VMnIrNi (Pmmm) / r²SCAN (remark: doubtful) / atomic volume: 12.8 Å^3/atom
bismuth tin oxide (Bi$_{12}$SnO$_{20}$) (I23), uniaxially strained by -3.6% along [111] / HISS / atomic volume: 16.0 Å^3/atom
V$_{2}$CN (P3m1) / HSE / atomic volume: 8.6 Å^3/atom
2H delafossite AgAlO$_{2}$, uniaxially strained by +3% along [0001] / GGA-PBEsol / atomic volume: 11.2 Å^3/atom; vs experimental value: unstrained AgAlO2 (P63/mmc): volume = 11.09 Å³/atom (diffraction)